{"formula": "tungsten phosphide (WP)", "sg": "No. 109", "xc": "GGA-PBE", "average volume per atom [A^3/atom]": 14.7, "experiment": "WP (Pnma): volume = 14.39 Å³/atom (diffraction)"}
{"formula": "SCl6", "sg": "Im-3m", "xc": "rev-vdW-DF2", "average volume per atom [A^3/atom]": 25.3}
{"formula": "InGa2AsBi2", "sg": "Cm", "xc": "GGA-PBE", "average volume per atom [A^3/atom]": 31.9}
{"formula": "MnFeAs", "sg": "No. 129", "xc": "PET-OMat-S (machine-learned potential)", "average volume per atom [A^3/atom]": 13.6, "experiment": "volume = 14.00 Å³/atom (diffraction)"}
{"formula": "SnGeSi₂O₈", "sg": "No. 65", "xc": "MACE-MPA-0 (machine-learned potential)", "average volume per atom [A^3/atom]": 9.5}
{"formula": "TaNbTe₈", "sg": "No. 89", "xc": "GGA-PBE", "average volume per atom [A^3/atom]": 30.5}
{"formula": "GePbCSn", "sg": "P-4m2", "case": "-0.8% biaxial strain in the (001) plane", "xc": "GGA-PBE", "average volume per atom [A^3/atom]": 24.1}
{"formula": "omega-phase titanium", "case": "+1.6% biaxial strain parallel to (112̄0)", "xc": "EAM (force field)", "average volume per atom [A^3/atom]": 17.8, "experiment": "unstrained Ti (P63/mmc): volume = 17.66 Å³/atom (diffraction)"}
{"formula": "LiCoAl₂", "sg": "No. 225", "xc": "PW91", "average volume per atom [A^3/atom]": 12.7}
{"formula": "nickel nitride (Ni₃N)", "sg": "No. 182", "case": "+2% biaxial strain parallel to (0001)", "xc": "GGA-PBE", "average volume per atom [A^3/atom]": 10.1}
{"formula": "W₃Mo₂", "sg": "No. 69", "xc": "SevenNet-l3i5 (machine-learned potential)", "average volume per atom [A^3/atom]": 16.1}
{"formula": "cubic BTO", "sg": "No. 221", "xc": "LDA", "average volume per atom [A^3/atom]": 12.2, "experiment": "volume = 12.86 Å³/atom (diffraction)"}
{"formula": "GeSi3C", "sg": "Cm", "case": "+1% biaxial strain in the (001) plane", "xc": "GGA-PBEsol", "average volume per atom [A^3/atom]": 16.4}
{"formula": "HfZrTi₂Si₂Ge₂", "sg": "No. 6", "xc": "MACE-MPA-0 (machine-learned potential)", "average volume per atom [A^3/atom]": 16.7}
{"formula": "bismuth scandate (BiScO₃)", "sg": "No. 99", "case": "pressure: 5 GPa", "xc": "GGA-PBEsol", "average volume per atom [A^3/atom]": 13.5, "experiment": "BiScO3 (C2) at ambient pressure: volume = 13.73 Å³/atom (diffraction)"}
{"formula": "HfZrSe4", "sg": "R-3m", "xc": "r²SCAN", "average volume per atom [A^3/atom]": 22.3}
{"formula": "Sc₂InGaO₆", "sg": "No. 187", "xc": "GGA-PBEsol", "average volume per atom [A^3/atom]": 11.9}
{"formula": "PbSiGe2", "sg": "P3m1", "case": "at 4.5 GPa", "xc": "PET-MAD-S 1.6 (machine-learned potential)", "average volume per atom [A^3/atom]": 24.6}
{"formula": "CaCdZn₂O₄", "sg": "No. 38", "case": "+3% biaxial strain parallel to (010)", "xc": "vdW-DF-C09", "average volume per atom [A^3/atom]": 14.8}
{"formula": "ZrSi₃O₈", "sg": "No. 12", "xc": "PET-OMat-S (machine-learned potential)", "average volume per atom [A^3/atom]": 9.2}
{"formula": "Pb2Ge2Se3Te3", "sg": "Cm", "xc": "LDA", "average volume per atom [A^3/atom]": 26.3}
{"formula": "VFe₃N", "sg": "No. 221", "xc": "GGA-PBEsol", "remark": "doubtful", "average volume per atom [A^3/atom]": 10.2}
{"formula": "MgNi₃O₄", "sg": "No. 166", "case": "+1.2% biaxial strain parallel to (112̄0)", "xc": "GGA-PBEsol", "average volume per atom [A^3/atom]": 9.0}
{"formula": "tantalum hemicarbide (Ta₂C)", "sg": "No. 60", "xc": "PET-OMat-S (machine-learned potential)", "average volume per atom [A^3/atom]": 14.0, "experiment": "Ta2C (P-3m1): volume = 13.77 Å³/atom (293 K, diffraction)"}
{"formula": "K₂TaSbO₆", "sg": "No. 123", "xc": "r²SCAN", "average volume per atom [A^3/atom]": 12.6}
{"formula": "Ti₃C₂Ge MAX phase", "case": "pressure: 4.5 GPa", "xc": "PET-OMat-S (machine-learned potential)", "average volume per atom [A^3/atom]": 12.1}
{"formula": "SrPbSn2Se6", "sg": "P4/mmm", "xc": "GGA-PBEsol", "average volume per atom [A^3/atom]": 28.6}
{"formula": "In3Ga2AlAs6", "sg": "P3m1", "xc": "PET-OMat-S (machine-learned potential)", "average volume per atom [A^3/atom]": 26.7}
{"formula": "Hg₄S₃Te", "sg": "No. 156", "xc": "r2SCAN+D3(BJ)", "average volume per atom [A^3/atom]": 28.0}
{"formula": "rock-salt PbTe", "sg": "Fm-3m", "xc": "SCAN", "average volume per atom [A^3/atom]": 34.1, "experiment": "volume = 33.60 Å³/atom (diffraction)"}
{"formula": "ScGa2AlN4", "sg": "Pm", "xc": "LDA", "average volume per atom [A^3/atom]": 11.5}
{"formula": "Hf₃N₂O₃", "sg": "No. 63", "case": "+1.5% uniaxial strain parallel to [001]", "xc": "GGA-PBE", "average volume per atom [A^3/atom]": 14.2}